We ran PBE on Pb1 Pd3 Te4 [Pmmm] and found that its energy of formation is -0.19 eV/atom.

When ordered GaP₀.₆As₀.₄ [Imm2] is calculated with r2SCAN, the energy of formation is -0.49 eV/atom.

When As2 Ga7 P5 [R3m] is calculated with PBE, the energy of formation is -0.39 eV/atom.

When ordered Sn₀.₃Ge₀.₄Si₀.₃ [Cm] is calculated with r2SCAN+rVV10 (remark: doubtful: it includes the strain energy of another functional's geometry), the energy of formation is 0.08 eV/atom.

We ran PBEsol on an atomically thin sheet of AlPS₄ (aluminum thiophosphate) and found that its energy of formation is -0.60 eV/atom.

We ran PBE on TiMoRu2Si2 [Pmc21] and found that its energy of formation is -0.58 eV/atom.

We ran RPBE on ordered NiSn₀.₂₅Si₀.₇₅ [R3] and found that its energy of formation is -0.21 eV/atom.

We ran MACE-MPA-0 (machine-learned potential) on Be1 Cd2 Se4 Zn1 [Pm] and found that its energy of formation is -0.62 eV/atom.

When Fe2 Ni1 Pd1 Pt2 [Cm] is calculated with PBE (remark: doubtful: it includes the strain energy of another functional's geometry), the energy of formation is -0.12 eV/atom.

When In1 Pd3 (I4/mmm) is measured, the formation enthalpy is -212.6 kJ/mol (powder, 320 K, liquid-tin solution calorimetry). When In1 Pd3 [Pm3̄m] is calculated with PBE (remark: doubtful: it includes the strain energy of another functional's geometry), the energy of formation is -0.39 eV/atom.

We ran optB86b-vdW on GeTe₂ (germanium ditelluride) [P4₂/nmc] (remark: doubtful: it includes the strain energy of another functional's geometry) and found that its energy of formation is 0.05 eV/atom.

When Hf2 N5 Ru2 V1 [I4/mmm] is calculated with PET-OMat-S (machine-learned potential), the energy of formation is -0.73 eV/atom.

We ran PBE on S6 Sn2 Ta1 [P3̄m1] (remark: doubtful: it includes the strain energy of another functional's geometry) and found that its energy of formation is -0.54 eV/atom.

We ran PBE+U on Co1 O8 Rb1 S2 [C2/m] and found that its energy of formation is -1.85 eV/atom.

In the lab, HfTiO4 (orthorhombic alpha-PbO2 type, disordered, Pbcn) shows a formation enthalpy of -2034 kJ/mol (powder, 298 K, oxide-melt solution calorimetry with tabulated oxide enthalpies). When ordered Hf₀.₅Ti₀.₅O₂ [P2₁/m] is calculated with MACE-MPA-0 (machine-learned potential), the energy of formation is -3.40 eV/atom.

When B4 Ta1 Zn1 [Pmmm] is calculated with PBEsol (remark: doubtful: it includes the strain energy of another functional's geometry), the energy of formation is -0.18 eV/atom.

We ran PET-OMAD-S (machine-learned potential) on Y3Sc2Al3N8 [Cm] and found that its energy of formation is -1.55 eV/atom.

When In5GaP3As3 [Cm] is calculated with PET-MAD-S 1.6 (machine-learned potential), the energy of formation is -0.38 eV/atom.

When Pb2HfZrO6 [P4/mmm] is calculated with WC, the energy of formation is -2.61 eV/atom.

When Co8 Nb1 Ta2 Ti1 [R3m] is calculated with r2SCAN+rVV10 (remark: doubtful: it includes the strain energy of another functional's geometry), the energy of formation is -0.11 eV/atom.

As measured, LuS (Fm-3m) has a formation enthalpy of -416.6 kJ/mol (powder, 298 K, Knudsen effusion mass spectrometry with Gibbs-Duhem integration). We ran PBEsol on rocksalt lutetium monosulfide [Fm3̄m] and found that its energy of formation is -1.95 eV/atom.

We ran LDA on ordered Mg₀.₅Zn₀.₅S₀.₅Se₀.₅ [P4/mmm] and found that its energy of formation is -0.96 eV/atom.

When ordered Ba₀.₅Ca₀.₅CdSi [Pmm2] is calculated with RPBE, the energy of formation is -0.31 eV/atom.

When Li3 O12 Sb1 Te4 [P1] is calculated with PBEsol (remark: doubtful: it includes the strain energy of another functional's geometry), the energy of formation is -1.38 eV/atom.